HSE06+D3 gives beta-PbO [Pbcm] a computed band gap of 3.06 eV. Experimentally, it has a band gap of 2.7 eV (at an unstated temperature).
HSE03+SOC gives C₈H₉FN₂O₃ [P1̄] a computed band gap of 3.97 eV.
PBEsol predicts that Pt₂RhRu₅ [P3m1] (+2.25% [112̄0] uniaxial strain, lateral dimensions fixed) has a computed band gap of 0.00 eV.
HSE06 gives Ni₄CoRu₂ [Imm2] a computed band gap of 0.00 eV.
HSE06 gives Pb₂BaRb₂Te₄ [C2/m] (with the lattice vectors of Cs₂BaPb₂Te₄) a computed band gap of 1.38 eV.
rVV10 predicts that C₂As₂F₁₂N₂Te₄ [P2₁/c] (pressure: 3 GPa) has a computed band gap of 1.23 eV.
HSE06 gives Y3FeAl5 [P-62m] (remark: not the ground state) a computed band gap of 0.00 eV.
PBEsol predicts that Cu2Al9 [P21/c] (+4.5% shear strain between [010] and [100]) has a computed band gap of 0.00 eV.
HSE12s gives WY₆O₁₂ [R3̄] (under uniaxial strain of +1% in the [0001] direction) a computed band gap of 4.81 eV.
HISS+SOC predicts that Au₂InLuBa₂Te₆ [C2/m] has a computed band gap of 0.37 eV.
PBE0 gives MgZnGa2Al2O8 [Imm2] a computed band gap of 6.13 eV.
B1WC predicts that RuMo₂Te₄ [P1̄] has a computed band gap of 0.75 eV.
r²SCAN gives Sr2Pt3AuPb4 [P-4m2] a computed band gap of 0.00 eV.
HSE06 predicts that Au₃CuRb₄O₈ [Cm] (remark: doubtful: two programs disagree under PBEsol) has a computed band gap of 2.45 eV.
HSE06 predicts that NiCuAl₄Ru₆ [P3m1] (with the lattice vectors of Ru₆Co₄CuNi) has a computed band gap of 0.00 eV.
HSE06 predicts that InBa₂SbP [P2₁/m] (pressure: 1 GPa) has a computed band gap of 0.00 eV.
evGW0@PBEsol predicts that Cd₅OTe₄ [I4̄m2] (under uniaxial strain of -1.2% in the [001] direction) has a computed band gap of 1.07 eV.
HSE06+D3 predicts that Al2Se5 [C2/m] has a computed band gap of 2.18 eV.
HSE06@PBE gives Rb₂PtF₆ (rubidium hexafluoroplatinate(IV)) [P3̄m1] a computed band gap of 4.82 eV.
HSE06 gives H₄Hg₂N₂BrCl [Pmm2] a computed band gap of 3.50 eV.
HSE06 gives IrFe₂B₃ [R32] a computed band gap of 0.00 eV.
HSE06 predicts that PbCo₂Nb [Fm3̄m] has a computed band gap of 0.00 eV.
PBEsol+DMFT gives L12 Ir₃Nb a computed band gap of 0.00 eV.
HISS predicts that GaIn₇N₅Sb₃ [R3m] has a computed band gap of 0.00 eV.